DFT results

r2SCAN predicts that K6 Ni2 O5 (C2/m) has a net magnetic moment of 0.00 μB per atom.
PBEsol predicts that niobium(V) oxide (I4/mmm) has an energy relative to the Cmmm structure of 121.2 meV/atom.
PBE gives Co4 Ni1 Rh2 (Imm2) ((100)-plane biaxial strain: -1.6%) a longest distance from Ni to its first shell of neighbours of 2.729 Å and a strain normal to the (100) plane of 1.213 %.
r2SCAN predicts that Cs2 F6 Ni1 Tl1 (Fm-3m) has a net magnetic moment of 0.10 μB per atom.
HSE06 predicts that ordered SnS0.5Se0.5 (Pmn2_1) has a theoretical band gap of 1.05 eV.
PBE+D3(BJ) predicts that Ga2 N1 P1 (P3m1) has a volume of 14.6 Å³ per atom.
r2SCAN gives Al1 Na1 S1 Te1 (Pmm2) a theoretical smallest direct gap of 0.899 eV.
LDA predicts that Al1 Nb6 P1 (Pm-3) has a volume of 16.1 Å³ per atom.
HSE06@PBE predicts that Ba2 La1 O6 Sb1 (R-3) (+0.75% shear, axes [1-100] and [11-20]) (remark: doubtful: the k-points may have missed a band edge, or a crossing of bands) has a theoretical band gap of 5.93 eV.
PET-OMAD-S (machine-learned potential) predicts that Ca1 O8 Pt3 Sr1 (R3m) (-0.8% [11-20] uniaxial strain) has an energy relative to the unstrained cell of 0.385 meV/atom and a uniaxial stress, positive in tension of -1.128 GPa.
PBEsol gives ordered CsCl0.6Br0.4 (Cmmm) (+1% [010] uniaxial strain) a lattice constant a of 5.853 Å, a lattice constant b of 29.56 Å, a lattice constant c of 4.141 Å, a density of 4.315 g/cm³, a mean distance to the nearest neighbour of 3.564 Å and a shortest distance from Cl to its first shell of neighbours of 3.532 Å.
PBE predicts that C2 Si1 Ta1 (P6_3mc) has a formation energy of 0.06 eV per atom.
LDA gives C3 Si7 (R3m) (remark: doubtful: it includes the strain energy of another functional's geometry) a formation energy of 0.23 eV per atom.
MACE-MPA-0 (machine-learned potential) predicts that AgAu2Sn (Pmm2) has a shear modulus (Hill average) of 11.03 GPa, a Young's modulus (Hill average) of 31.67 GPa, a Poisson's ratio (Hill average) of 0.435, a longitudinal speed of sound in a polycrystal of 2.701 km/s, a transverse speed of sound in a polycrystal of 0.917 km/s and an elastic Debye temperature of 115.1 K.
r2SCAN predicts that Pt1 W1 (P4/mmm) (-4.5% [110] uniaxial strain) (remark: without LO-TO splitting) has a highest zone-center phonon frequency of 169 cm⁻¹.
PBEsol predicts that TlAg2I3 (Cmcm) has a hole mass (harmonic mean over directions) of 0.767 m_e, a shear modulus (Hill average) of 7.13 GPa, a Young's modulus (Hill average) of 18.78 GPa, a Poisson's ratio (Hill average) of 0.317 and a longitudinal speed of sound in a polycrystal of 2.046 km/s.
SevenNet-l3i5 (machine-learned potential) predicts that Al1 Co1 Ni1 (I4mm) (+1.5% [110] uniaxial strain) (remark: doubtful: it relaxed to a cell whose proportions differ from the given one's by over 8%) has a volume of 11.6 Å³ per atom.
PBEsol gives O4 Ru1 V1 (Cmmm) ((001)-plane biaxial strain: +2%) a density of states within about 0.2 eV of the Fermi level of 0.543 states/eV per atom, an energy relative to the unstrained cell of 10.95 meV/atom and a mean in-plane stress, positive in tension of 9.137 GPa.
SevenNet-0 (machine-learned potential) predicts that Li2MgPb (P63/mmc) (+2.4% biaxial strain in the (10-10) plane) has a volume of 23.2 Å³ per atom. In experiments on unstrained Li2MgPb (Fm-3m), the volume is 19.49 Å³/atom (diffraction).
EAM (force field) predicts that Fe3Pt2Ni3 (P4mm) has a bulk modulus of 184 GPa.
PBEsol predicts that zinc-blende ZnS has a volume of 19.2 Å³ per atom. When it is measured, the volume is 20.51 Å³/atom (diffraction).
PBE0 gives zinc-blende beryllia a theoretical band gap of 9.39 eV. Experimentally, BeO (P63mc) has a band gap of 10.6 eV.
r2SCAN gives Fe3 Y1 (R-3m) a density of states within about 0.4 eV of the Fermi level of 0.692 states/eV per atom, a spin polarisation near the Fermi level of -48.90 % and a largest spin moment on one atom of 2.568 μB. Experimentally, it has an ordered moment of 1.77 μB (polycrystal, for Fe, 2 K, mean over Fe sites).
PBEsol predicts that ScCu2InO4 (C2/m) has a volume of 13.2 Å³ per atom.